When the calcium palladium silicide Ca<sub>3</sub>PdSi<sub>3</sub> (C2/m, no. 12) is calculated with r2SCAN, the rigidity modulus is 43 GPa and the tensile modulus is 106 GPa.
When CdZnTeS (R3m, no. 160) is calculated with r2SCAN, the formation energy is -0.70 eV atom⁻¹.
Experiment gives Ge (Fd-3m) a volume of 22.63 Å³/atom (diffraction). We ran r2SCAN on diamond-cubic germanium (Fd-3m, no. 227) and found that its V/N is 22.8 Å³/atom.
Experimentally, PbS (Fm-3m) has a smallest direct gap of 0.41 eV (rocksalt, 300 K, direct). We ran HSE06 on galena (lead sulfide) and found that its calculated min. direct gap is 0.86 eV.
In the lab, CrP (Pnma) shows a density of 5.5 g/cm³ (single crystal, 300 K, electrolytic crystals, specific gravity). When MnP-type chromium phosphide is calculated with PBEsol, the density ρ is 5.87 g/cc, the formation energy with respect to competing phases is -67 meV atom⁻¹ and the total density of states (TDOS) at E<sub>F</sub> is 0.72 per eV per atom.
We ran r²SCAN+D4 on a (0001)-oriented surface of hafnium bromide HfBr (R-3m, no. 166) and found that its E<sub>surf</sub> is 0.10 J/m².
When Ba<sub>2</sub>GeAs<sub>2</sub> (P2<sub>1</sub>/c, no. 14) is calculated with r²SCAN+rVV10, the rigidity modulus is 24 GPa and the tensile modulus is 61 GPa.
We ran G₀W₀@r²SCAN on the niobium chromium silicide Nb<sub>4</sub>CrSi<sub>3</sub> (I4/mcm, no. 140) and found that its G0W0 quasiparticle lifetime of electrons 2 eV above the Fermi level is 7.0 fs, its electron IMFP at 2 eV (G0W0) is 1.1 nm, its electron IMFP at 5 eV (G0W0) is 0.5 nm, its hot-hole lifetime at 2 eV (G0W0) is 6.6 fs and its G0W0 hole inelastic mean free path at 2 eV is 0.9 nm.
When Ti3O5 (Cmcm) is measured, the volume is 10.77 Å³/atom (diffraction). When α-trititanium pentoxide is calculated with r2SCAN, the V/N is 11.5 Å³/atom.
We ran HSE06 on corundum-type Mg<sub>4</sub>Ta<sub>2</sub>O<sub>9</sub> and found that its total magnetic moment per atom is 0.00 μ_B/atom.
We ran r2SCAN on BaNi5Sb3 (Cmcm) and found that its density ρ is 8.02 g/cc, its formation energy with respect to competing phases is 12 meV atom⁻¹, its atomisation energy per atom is 4.04 eV atom⁻¹ and its total density of states (TDOS) at E<sub>F</sub> is 0.55 per eV per atom.
We ran r2SCAN on intermetallic Dy<sub>2</sub>Fe<sub>3</sub>Ni (R-3m, no. 166) (remark: 4f moments left out) and found that its total magnetic moment per atom is 1.06 μ_B/atom.
We ran HSE06 on Cu<sub>2</sub>ZnSiSe<sub>2</sub>S<sub>2</sub> (C2, no. 5) and found that its calculated min. direct gap is 2.05 eV, its calculated E<sub>g</sub> (with SOC) is 2.02 eV, its density ρ is 4.64 g/cc and its formation energy with respect to competing phases is 11 meV atom⁻¹.
When the samarium thallium telluride Sm<sub>2</sub>TlTe (Cmcm, no. 63) is calculated with r2SCAN, the cutoff MFP giving half of the total lattice thermal conductivity at 300 K by the BTE with the r2SCAN meta-GGA is 30.9 nm and the r2SCAN BTE 4ph share of heat-carrying phonon scattering at T = 300 K is 12.0 %.
When intermetallic Sc<sub>3</sub>IrAg<sub>2</sub> (Cmmm, no. 65) is calculated with Ziman's formula (on r²SCAN's electron-phonon coupling, with PBEsol's spin-orbit correction), the temperature coefficient of resistivity (TCR) due to electron-phonon scattering at 300 K is 0.352 % per K.
When the calcium gallium nitride Ca<sub>7</sub>Ga<sub>3</sub>N<sub>2</sub> (Cmmm, no. 65) is calculated with r2SCAN, the rigidity modulus is 35 GPa and the tensile modulus is 86 GPa.
When Mg<sub>6</sub>TeS<sub>5</sub> (C2/m, no. 12) is calculated with HSE06, the formation energy is -1.44 eV atom⁻¹.
We ran r2SCAN on Ge<sub>7</sub>Si<sub>25</sub> (P1, no. 1) and found that its total magnetic moment per atom is 0.00 μ_B/atom.
When the thorium niobium carbide ThNbC<sub>2</sub> (Pnma, no. 62) is calculated with r²SCAN+rVV10, the density ρ is 9.65 g/cc, the formation energy with respect to competing phases is -7 meV atom⁻¹, the atomisation energy per atom is 7.67 eV atom⁻¹ and the total density of states (TDOS) at E<sub>F</sub> is 0.31 per eV per atom.
When the magnesium manganese chloride MgMnCl<sub>4</sub> (R-3m, no. 166) is calculated with r²SCAN+U+rVV10 (remark: without scattering by spins), the a-axis lattice thermal conductivity κ<sub>lat</sub> at 300 K (r2SCAN+U, phonon BTE) is 7.12 W m-1 K-1, the lattice thermal conductivity along the b axis at 300 K (BTE, r2SCAN+U) is 7.12 W m-1 K-1, the κ<sub>ph</sub> ∥ c (300 K, BTE, r2SCAN with Hubbard U) is 0.69 W m-1 K-1, the average lattice thermal conductivity of the isotopically pure crystal at 300 K (BTE, r2SCAN+U) is 5.04 W m-1 K-1 and the lattice thermal conductivity along the most conductive direction at 300 K (BTE, r2SCAN+U) is 7.12 W m-1 K-1.
As measured, NaVO3 (C2/c) has a density of 2.91 g/cm³ (α, monoclinic, single crystal, calculated from measured cell, X-ray density). We ran r2SCAN on α-sodium metavanadate (C2/c, no. 15) and found that its density ρ is 2.92 g/cc, its formation energy with respect to competing phases is -45 meV atom⁻¹ and its atomisation energy per atom is 5.36 eV atom⁻¹.
When the (103) surface of UIr2Si2 (I4/mmm) is calculated with r2SCAN, the E<sub>surf</sub> is 1.81 J/m².
When RbSb2Se4 (P-1) is calculated with r²SCAN+rVV10, the formation energy is -0.59 eV atom⁻¹.
We ran r²SCANh on barium iodate (Ba(IO<sub>3</sub>)<sub>2</sub>) (C2/c, no. 15) and found that its V/N is 18.6 Å³/atom.